First-principles data

formula & space group & measured & functional & result \\
\hline
yttrium orthovanadate (YVO$_{4}$) & I4$_{1}$/amd & Young's modulus 133 GPa, density 4.21 g/cm³ (zircon), bulk modulus 130 GPa (powder, high-pressure X-ray diffraction in nitrogen); YVO4 (I41/amd): Poisson's ratio 0.33 (single crystal, Nd-doped) & r2SCAN meta-GGA & shear modulus 52.8 GPa; Young's modulus 141 GPa; Poisson ratio 0.33; density 4.24 g/cm³; hydrostatic bulk modulus 137 GPa; universal anisotropy index 2.5 \\
Y2Co3Ga9 & Cmcm & - & r2SCAN meta-GGA & mean Bader charge (Y) 1.58 e; mean Bader charge (Co) -0.56 e; mean Bader charge (Ga) -0.16 e \\
La$_{3}$Cu$_{2}$Ga$_{4}$ & C2/m & - & r2SCAN meta-GGA & nearest neighbours (Cu–Ga) 2.49 Å; nearest neighbours (La–Cu) 3.17 Å; nearest neighbours (La–Ga) 3.18 Å \\
ordered K$_{2}$NaAs$_{0.5}$P$_{0.5}$ & P-6m2 & - & r2SCAN+rVV10 shifted to the HSE06 gap & computed onset above band gap 0.22 eV; onset of direct absorption at 10 per μm 2.15 eV; direct absorption at 589 nm 9.1 per μm; efficiency of an ideal solar cell 0.5 μm thick by direct absorption 24.3 % \\
Pd$_{8}$GeP$_{2}$ & C2/m & - & r2SCAN meta-GGA & volume 15 Å³/atom \\
KCdCrF$_{6}$ & P-31c & - & HSE06 hybrid DFT & computed band gap 5.6 eV \\
La$_{3}$Ru$_{2}$Sn$_{3}$ & C2/m & - & r2SCAN meta-GGA & interband ε2 (3 eV) 15; interband ε2 (5 eV) 8.9 \\
BiCoSnO5 & C2/c & - & r2SCAN+U & mean spins with what they induce (Co) 4 μB \\
Ge2As2Se5 & P-3m1 & - & r2SCAN+rVV10 & computed least direct gap slope with log volume 1.46 eV; hydrostatic bulk modulus 41.1 GPa \\
Ti$_{6}$PdN & P-1 & - & r2SCAN meta-GGA & plasma frequency 2.31 eV; rms Fermi velocity 1.93 ×10⁵ m/s; resistivity times mean free path 19.3 ×10⁻¹⁶ Ω m²; lowest plasma frequency 1.92 eV; highest plasma frequency 2.62 eV; resistivity times mean free path along best axis 15.2 ×10⁻¹⁶ Ω m² \\
Ag4Sb3Se8 & R-3m & - & r2SCAN+rVV10 & mean Bader charge (Ag) 0.38 e; mean Bader charge (Sb) 1.09 e; mean Bader charge (Se) -0.60 e \\
InPu2Cl6 & P-31m & - & r2SCAN+rVV10 shifted to the HSE06 gap & refractive index at long wavelengths 2.46; electronic permittivity 6.06; refractive index at 589 nm 2.01; birefringence at long wavelengths 1.285; birefringence at 589 nm 0.297; onset of direct absorption at 1 per μm 0.68 eV \\
BaAgGa$_{2}$Sn & Imm2 & - & r2SCAN meta-GGA & absorption of a small sphere in water (400 to 700 nm) 15 μm²/μm³; absorption of a small sphere in water (700 to 1350 nm) 5.9 μm²/μm³ \\
KNpS$_{3}$ & Pm-3m & - & r2SCAN+rVV10 & band centre from the Fermi level (filled shells, S 3p) -2.35 eV \\
C$_{16}$H$_{15}$NO$_{2}$ & P-1 & - & r2SCAN+rVV10 & distance to the next valence band 0.07 eV \\
LaYCuAg & P4mm & - & r2SCAN meta-GGA & energy of formation -0.2 eV/atom \\